Simulation summary

Task: estimate the r²SCAN result for Rb3SbF6 (space group R3, rhombohedral).
Answer: relative permittivity εr (electronic contribution, averaged over directions) 2.222, directionally averaged long-wavelength refractive index 1.491 and signed birefringence (nε − nω) -0.024

Task: estimate the LDA result for PtCo (space group Pmma, orthorhombic).
Answer: atomic volume 12.6 Å³/atom
In the lab, PtCo (P4/mmm) shows a volume of 13.34 Å³/atom (diffraction).

Q: What does r²SCAN give for CuRuHf2 (space group P4/mmm, tetragonal)?
A: The calculated E_gap is 0.00 eV.

Task: estimate the GGA-PBEsol result for RbP3 (space group I4/mcm, tetragonal) (remark: doubtful).
Answer: relative permittivity εr (electronic contribution, averaged over directions) 5.878 and directionally averaged long-wavelength refractive index 2.425

Q: What does r²SCAN give for Pb4SSe2Te (space group P4/mmm) (-0.5% biaxial strain in the (001) plane)?
A: The calculated lowest direct band-gap energy E_dir is 0.344 eV.

Task: estimate the HSE result for RhIr (space group P4/mmm, tetragonal).
Answer: DOS near EF (about ±0.2 eV) 0.865 states/eV per atom and Fermi-surface average of vF 6.946 10⁵ m/s

Q: What does HSE give for HgBa4 (space group I4/m, tetragonal) (remark: without LO-TO splitting)?
A: The top zone-centre optical mode is 84 cm^-1.

Q: What does vdW-DF3-opt1 give for CuRh2Hf (space group P4/mmm, tetragonal)?
A: The formation energy from the elements is -0.69 eV atom⁻¹.

Q: What does optPBE-vdW give for BiSF (space group P6_3mc, hexagonal)?
A: The atomic volume is 22.3 Å³/atom.

Q: What does MACE-MPA-0 (machine-learned potential) give for Cu2MgSnSSe3 (space group Cm) (on the lattice of Cu2CdSnSSe3)?
A: The wavenumber of the lowest-lying optical phonon at the Brillouin zone centre (negative if imaginary) is 61.14 cm^-1.

Q: What does PET-MAD-S 1.6 (machine-learned potential) give for SnGe3Si6 (space group Imm2, orthorhombic) (biaxial ε∥ = +1.5%, (100) plane)?
A: The atomic volume is 22.7 Å³/atom.

Task: estimate the r²SCAN result for rock-salt SnTe (space group Fm-3m).
Answer: aggregate compressional wave velocity VP 3.665 km/s, isotropic aggregate VS 2.204 km/s and θD from the mean sound velocity 227.8 K
When SnTe (Fm-3m) is measured, the longitudinal speed of sound is 3005 m/s, the transverse speed of sound is 1750 m/s, or 1.75 km/s (ultrasonic pulse echo) and the Debye temperature is 140 K (cubic).

Task: estimate the r²SCAN result for Ga2InIr3Fe3Ti3 (space group Imm2, orthorhombic).
Answer: max. Γ phonon freq. (computed cell) 310.1 cm^-1 and mixing energy relative to TiFeIrGa and TiFeIrIn in the F-43m structure 10.30 meV/atom

Task: estimate the r2SCAN+SOC result for SnTi2 (space group P6_3/mmc, hexagonal).
Answer: atomic volume 18.1 Å³/atom
In the lab, SnTi2 (P63/mmc) shows a volume of 17.81 Å³/atom (diffraction).

Task: estimate the HSE result for Zn2Hg2BeSe5 (space group I-4m2, tetragonal) (uniaxially strained by +2.4% along [100]).
Answer: lattice constant c 29.12 Å, density 6.386 g/cm^3, average distance from each atom to its closest neighbor 2.462 Å, shortest bond length from Zn to its first coordination sphere 2.464 Å, longest Zn–neighbour distance in the first coordination sphere 2.487 Å and strain averaged over the two transverse directions -0.708 %

Q: What does HSE give for BiRuZrLi (space group F-43m, cubic) (keeping the LiZrRuSb lattice)?
A: The calculated lowest direct band-gap energy E_dir is 2.132 eV.

Task: estimate the SCAN result for Sn4Se7S (space group R3m) (remark: doubtful: it includes the strain energy of another functional's geometry).
Answer: formation energy from the elements -0.35 eV atom⁻¹

Q: What does HSE give for AlScN2 (space group P2/m, monoclinic) (remark: doubtful: it includes the strain energy of another functional's geometry)?
A: The formation energy from the elements is -1.61 eV atom⁻¹.

Q: What does evGW@r2SCAN give for LiNaRb2Se2 (space group P-4m2, tetragonal)?
A: The calculated lowest direct band-gap energy E_dir is 4.641 eV.

Task: estimate the r2SCAN+D3(BJ) result for LaCa2C2 (space group R-3m, rhombohedral) (keeping the Ca2LaN2 lattice).
Answer: wavenumber of the lowest-lying optical phonon at the Brillouin zone centre (negative if imaginary) -52.83 cm^-1

Q: What does GGA-PBEsol give for L12 PdNi3?
A: The θD from the mean sound velocity is 457.3 K.

Task: estimate the optB88-vdW result for BaLuCuSe3 (space group Cmcm) (remark: doubtful: it includes the strain energy of another functional's geometry).
Answer: formation energy from the elements -1.63 eV atom⁻¹

Task: estimate the r²SCAN result for In6PAs4Sb (space group P3m1) (remark: without LO-TO splitting).
Answer: top zone-centre optical mode 310 cm^-1

Task: estimate the rVV10 result for In2Sb2TeSe5 (space group Pm, monoclinic).
Answer: mean Te–neighbor distance (3 nearest neighbors) 2.896 Å and mean Se–neighbor distance (3 nearest neighbors) 2.886 Å

Q: What does HSE give for Cd3Se2Te (space group P3m1, trigonal)?
A: The calculated E_gap is 0.98 eV.

Q: What does SevenNet-l3i5 (machine-learned potential) give for Sr3Ti2SnO9 (space group P-3m1) (-1.2% uniaxial strain along [11-20])?
A: The strain energy is 1.338 meV/atom and the uniaxial normal stress (compression negative) is -2.797 GPa.

Task: estimate the r2SCAN-L result for Sn2TiSr3O9 (space group P-3m1, trigonal).
Answer: conduction-band effective mass 1.01 m_e

Task: estimate the LDA result for CoNbTa (space group Fmmm, orthorhombic).
Answer: calculated E_gap 0.00 eV

Task: estimate the r2SCAN+SOC result for VMo3Cu4Al4 (space group I4mm) (at 4 GPa).
Answer: DOS near EF (about ±0.4 eV) 0.442 states/eV per atom

Q: What does GGA-PBEsol give for CuGaC4N4 (space group P-43m) (+0.75% uniaxial strain along [111])?
A: The wavenumber of the lowest-lying optical phonon at the Brillouin zone centre (negative if imaginary) is 71.00 cm^-1, the relative permittivity εr (electronic contribution, averaged over directions) is 2.902, the directionally averaged long-wavelength refractive index is 1.704 and the signed birefringence (nε − nω) is 0.008.

Q: What does vdW-DF-cx give for ZnMgSrN2 (space group I4mm, tetragonal)?
A: The atomic volume is 15.9 Å³/atom.

Q: What does r2SCAN+SOC give for chalcopyrite AlCuS2 (space group I-42d, tetragonal)?
A: The formation energy from the elements is -0.99 eV atom⁻¹.